InB2Al4N7 [R3m] was studied in HSE06, where its calculated smallest direct gap equals 2.228 eV.

CaLa2TiO6 [R-3] (on the lattice of CaLa2ZrO6) was studied in DD-r²SCANH, where its calculated smallest direct gap equals 5.442 eV and its median energy of the optical transitions equals 9.748 eV.

CaZnAsI [R-3m] (shear strain of +5.4% between the [1-100] and [0001] directions) was studied in HSE06+D3(BJ), where its calculated smallest direct gap equals 1.537 eV.

Experiment gives Al0.5Ga1.5O3 (alloy, monoclinic beta, C2/m) a band gap of 5.15 eV (film, XPS energy loss onset). AlGa3O6 [R3] ((0001)-plane biaxial strain: +3%, cell clamped out of plane) was studied in HSE06@PBE, where its calculated smallest direct gap equals 4.414 eV.

When MgNb2O6 (Pbcn) is measured, the optical gap is 4.2 eV (single crystal, 15 K, optical absorption edge). Within HSE06, MgNb2O6 [P-31m] is found to have a calculated smallest direct gap of 4.884 eV.

BeAs2 [C2/c] (ε_biax = +1.6% in the (001) plane) was studied in TPSSh, where its calculated smallest direct gap equals 0.932 eV.

Experimentally, CdZn3Se4 (alloy, F-43m) has a band gap of 2.46 eV (film, 15 K, photoluminescence). Within TASK, CdZn3Se4 [I-42m] is found to have a calculated smallest direct gap of 2.617 eV.

Within PBEsol, BaCaTi2O6 [Pmm2] (in the BaSrTi2O6 lattice) is found to have a calculated smallest direct gap of 2.289 eV.